Simulation summary

ordered Cd₀.₂Zn₀.₈Se [No. 119] / r²SCAN / calculated smallest direct gap 1.591 eV [experiment: Cd0.2Zn0.8Se (alloy, zincblende, F-43m): band gap = 2.37 eV (film, 300 K, spectroscopic ellipsometry)]
IrRh₂Al₄ [No. 65] / rev-vdW-DF2 / volume 14.9 Å³ per atom
ordered Cs₀.₂₅Na₀.₂₅K₀.₅I [No. 10] / r²SCAN+rVV10 / mean electron mass 0.34 electron masses
ZnTe [F-43m] / r²SCAN / energy of formation -0.57 eV per atom [experiment: formation enthalpy = -119.2 kJ/mol (experimental value from handbooks)]
SrCuZn₂Ga [No. 44] / LDA / density of states within about 0.2 eV of the Fermi level 0.486 states/eV per atom
CuAl₅ [No. 47], on the lattice of AgAl5 / LDA / density of states within about 0.2 eV of the Fermi level 0.376 states/eV per atom
NaCl-type CdSe, -1% biaxial strain in the (001) plane / GGA-PBEsol / resistivity times mean free path, ρλ (in the basal plane) 38.52 10⁻¹⁶ Ω m² / energy relative to the unstrained cell 1.808 meV/atom / mean in-plane stress, positive in tension -1.398 GPa
LaZrCo₂Si₂ [No. 164] / MACE-MPA-0 (machine-learned potential) / lowest optical phonon at the zone centre (negative if imaginary) 91.36 cm⁻¹